First-principles data

[PBEsol] SrGaSnH (P3m1): calculated smallest direct gap = 0.626 eV
[HSE06@PBE] In4Ga4SSe7 (P3m1), at 2 GPa: calculated band gap = 1.15 eV
[revTPSS] Ti5C2N3 (I4/mmm), +1% biaxial strain in the (110) plane: density of states within about 0.2 eV of the Fermi level = 0.334 states/eV per atom
[rigid-ion Morse (force field)] BaSrZr2O6 (I-42m): bulk modulus = 158 GPa
[MACE-MPA-0 (machine-learned potential)] ScInO2Se (P2/m): lowest optical phonon at the zone centre (negative if imaginary) = -30.97 cm⁻¹
[revTPSS] Sn3Se5S, sheet: electron effective mass = 0.33 electron masses
[PET-OMat-S (machine-learned potential)] barium hexaboride (BaB6) (Pm-3m), -1.5% biaxial strain in the (111) plane: volume = 10.9 Å³ per atom; vs measured: unstrained BaB6 (Pm-3m): volume = 11.11 Å³/atom (diffraction)
[PBEsol] germanium disulfide (GeS2), nanosheet: electron affinity = 4.12 eV